Calculated properties

BaCaPtAs2 (barium calcium platinum arsenide) (C2/m)
functional: r2SCAN meta-GGA
calculated density: 6.69 g cm⁻³
decomposition energy (negative if stable): 53 meV per atom
cohesive energy: 4.27 eV per atom
DOS at E_F: 0.27 per eV per atom

Al2O3 (R-3m), (0001) surface
functional: r2SCAN meta-GGA
E_vac − E_VBM: 5.8 eV

Sr2YCoO5 (strontium yttrium cobalt oxide) (Cc)
functional: r2SCAN+U
calculated E_g^dir: 2.70 eV

PtSe2 (platinum selenide) (Pbcn), ISPIN = 1
functional: r2SCAN+rVV10
atomic volume: 21 A^3/atom
expt.: PtSe2 (P-3m1): volume 20.18 Å³/atom (diffraction)

NiCl2 (Fd-3m)
functional: r2SCAN+U+rVV10
calculated VBM–CBM gap: 3.2 eV
expt.: NiCl2 (R-3m): band gap 4.7 eV

GeBPO5 (Pna21)
functional: r2SCAN+rVV10
calculated VBM–CBM gap: 4.6 eV

Be19SiO2N10 (P6_3/mmc), (0001) surface plane
functional: r2SCAN meta-GGA
remark: may be polar
surface formation energy: 1.5 J m⁻²

Cu5InTe4 (P3m1)
functional: r2SCAN+rVV10
calculated density: 6.72 g cm⁻³
decomposition energy (negative if stable): 50 meV per atom
cohesive energy: 3.45 eV per atom
DOS at E_F: 0.18 per eV per atom

CsKCu4F12 (cesium potassium copper fluoride) (I-4m2), (110) surface plane
functional: r2SCAN meta-GGA
surface formation energy: 0.5 J m⁻²

WO2 (tungsten oxide) (P2_1/c)
functional: r2SCAN+U
formation energy from the elements: -1.8 eV per atom
expt.: formation enthalpy -589.9 kJ/mol

Tl2MgSnTe4 (thallium magnesium tin telluride) (I-42m)
functional: G0W0@r2SCAN (with r2SCAN's spin-orbit coupling added)
calculated direct bandgap E_g,dir (G0W0 with SOC): 1.19 eV
calculated energy of the minimum direct gap above E_g in G₀W₀ with SO coupling: 0.03 eV

Nb2OTe2 (C2/m)
functional: r2SCAN+rVV10
calculated density: 6.93 g cm⁻³
decomposition energy (negative if stable): 104 meV per atom
cohesive energy: 5.42 eV per atom
DOS at E_F: 0.39 per eV per atom

La2Be2GeAs (P63mc)
functional: r2SCAN meta-GGA
atomic volume: 21 A^3/atom

TiIn2Ge (titanium indium germanide) (Cmcm)
functional: r2SCAN meta-GGA
atomic volume: 22 A^3/atom

Ti6GaAl (Fm-3m)
functional: r2SCAN meta-GGA
calculated density: 4.86 g cm⁻³
decomposition energy (negative if stable): 21 meV per atom
cohesive energy: 4.62 eV per atom
DOS at E_F: 0.87 per eV per atom

BiInS2 (bismuth indium sulfide) (P2_1/m)
functional: r2SCAN+rVV10
magnetization M: 0.0 Bohr magnetons per atom

Zn3AlCrN4 (P1)
functional: r2SCAN meta-GGA
atomic volume: 12 A^3/atom

Sc2SbS5 (P-1)
functional: r2SCAN+rVV10
magnetization M: 0.0 Bohr magnetons per atom

HfRu2Te6 (R-3m)
functional: r2SCAN+rVV10
calculated VBM–CBM gap: 0.0 eV

Rb2SrTc2O5F2 (I4/mmm)
functional: r2SCAN meta-GGA
calculated density: 5.46 g cm⁻³
decomposition energy (negative if stable): 27 meV per atom
cohesive energy: 5.01 eV per atom

SrLaGaReO6 (R3)
functional: HSE06 hybrid DFT
atomic volume: 12 A^3/atom

Cr2Si (chromium silicide) (Pnma)
functional: r2SCAN meta-GGA
calculated density: 5.60 g cm⁻³
cohesive energy: 3.99 eV per atom
DOS at E_F: 0.303 per eV per atom

LaTi3O6 (lanthanum titanium oxide) (P2_1/c)
functional: r2SCAN+U
formation energy from the elements: -3.3 eV per atom

CaNb2S6 (calcium niobium sulfide) (Pbcn)
functional: r2SCAN meta-GGA
atomic volume: 22 A^3/atom